GGA-PBEsol gives trigonal ordered Cd0.5Hg0.5S (space group P3m1) (remark: doubtful) a κl,avg (300 K) of 2.370 W m⁻¹ K⁻¹, a κL perpendicular to c at 300 K of 2.598 W m⁻¹ K⁻¹, a κL,c(300 K) of 1.914 W m⁻¹ K⁻¹ and a mean κ_lat of the monoisotopic crystal at T = 300 K of 2.403 W m⁻¹ K⁻¹.

SG4 predicts that trigonal NaIrTe2 (space group P-3m1) has an average electron effective mass of 0.21 m_0.

GGA-PBEsol gives tetragonal WFe2Ni (space group P4/mmm) (under 5 GPa) a mean carrier speed at the Fermi energy of 2.717 10⁵ m/s and a maximum site-projected spin moment of 0.000 μ_B.

PET-OMat-S+D3(BJ) (machine-learned potential) predicts that In3Ga4As7 (space group R3m) has an arithmetic mean of the Voigt and Reuss shear moduli of 29.12 GPa, an E_VRH of 75.11 GPa, a stiffness matrix element C11 of 102.7 GPa, a stiffness matrix element C12 of 39.52 GPa, a stiffness matrix element C13 of 33.13 GPa and a stiffness matrix element C33 of 118.7 GPa.

r²SCAN predicts that triclinic NaLi2H3I2ClBr3 (space group P1) has a bulk elastic modulus of 9 GPa.

r²SCAN gives rhombohedral RuCuBi2O6 (space group R3) (remark: not the ground state; doubtful) a Poisson's ratio from the Hill-averaged bulk and shear moduli of 0.413, a vL (polycrystal) of 3.774 km/s, a vt (polycrystal) of 1.450 km/s and a ΘD (elastic) of 210.2 K.

r²SCAN gives Nb8Ni3Ru (space group C2/m) (-2% biaxial strain in the (001) plane) an a of 8.302 angstrom, a b-axis lattice constant of 7.131 angstrom, a c-axis lattice parameter of 6.613 angstrom, a crystallographic density Dx of 9.127 g/cm3, an average distance from each atom to its closest neighbor of 2.621 angstrom and a minimum first-shell coordination distance d_min of Ni of 2.620 angstrom.

r²SCAN+rVV10 gives orthorhombic CdZn4Se4Te (space group Imm2) an E_form of -0.7 eV per atom.

RS-DDH predicts that YIn2GaN4 (space group P-42m) has a calculated minimum direct energy gap of 1.981 eV.

GGA-PBEsol gives trigonal ordered Ga0.5Al0.5As (space group P3m1) a stiffness matrix element C33 of 150.2 GPa, a stiffness matrix element C44 of 32.26 GPa, a Poisson's ratio from the Hill-averaged bulk and shear moduli of 0.262, a Vickers hardness predicted by an empirical model of 6.043 GPa, a vL (polycrystal) of 5.261 km/s and a vt (polycrystal) of 2.987 km/s.

M11 gives monoclinic YIn2AlN4 (space group Pm) a calculated minimum direct energy gap of 7.237 eV.

When Ag2ZnSnS4 (I-4) is measured, the density is 4.822 g/cm³ (pirquitasite, X-ray density, natural mineral) and a = 5.786, c = 10.829 Å (pirquitasite, natural mineral). HSE predicts that pirquitasite (Ag2ZnSnS4) (space group I-4) has a crystallographic density Dx of 4.706 g/cm3, an average distance from each atom to its closest neighbor of 2.417 angstrom, an a of 5.838 angstrom, a c-axis lattice parameter of 10.94 angstrom and an average nearest-neighbor distance around Ag (CN = 4) of 2.575 angstrom.

Experiment gives CuInS2 (I-42d) a highest zone-centre phonon of 328 cm⁻¹ (infrared spectroscopy). r²SCAN predicts that chalcopyrite CuInS2 (space group I-42d) (remark: without LO-TO splitting) has a highest-frequency Γ mode without LO–TO splitting of 320 1/cm.

SCAN+rVV10 gives trigonal NiIr2 (space group P-3m1) (keeping the RuIr2 lattice) a DOS within ~0.2 eV of EF of 0.723 states/eV per atom, a mean carrier speed at the Fermi energy of 5.264 10⁵ m/s, a spin polarization near EF of 3.02 % and a maximum site-projected spin moment of 0.924 μ_B.

HSE gives trigonal YScAlN3 (space group P3m1) (uniaxial [0001] strain of +2%, laterally clamped) a calculated minimum direct energy gap of 2.574 eV.

optPBE-vdW predicts that tetragonal Cs5HBr4 (space group I4/m) has a mean atomic volume of 46 Å3/atom.

PBEsol+DMFT gives orthorhombic W4TiC5 (space group Amm2) a max. long-lived d moment (PM state) of 0.136 μ_B, an instantaneous d-shell moment (maximum over sites) of 1.532 μ_B and a quasiparticle mass enhancement 1/Z of 1.038.

GGA-PBEsol predicts that tetragonal Li5PS (space group P4/mmm) has a ΘD (elastic) of 654.7 K.

r²SCAN gives trigonal ZrNb2Si2C5 (space group P3m1) a lowest zone-centre optic mode frequency (negative when imaginary) of 40.55 1/cm.

rigid-ion Morse (force field) predicts that thortveitite-type Sc2Ge2O7 ((100)-plane biaxial strain: +0.75%) has a lowest zone-centre optic mode frequency (negative when imaginary) of 125.2 1/cm.

RPA@r²SCAN predicts that trigonal HfHgSe2 (space group P3m1) has an E_form of -1.1 eV per atom.

HSE predicts that tetragonal Ag2BiGaSe4 (space group I-4) has a calculated VBM–CBM gap of 1.7 eV.

GGA-PBEsol predicts that tetragonal KRbGa2Te4 (space group I422) has an average electron effective mass of 0.27 m_0.

GGA-PBEsol gives orthorhombic CaHN (space group Pnma) (keeping the SrHN lattice) a static relative permittivity of 67.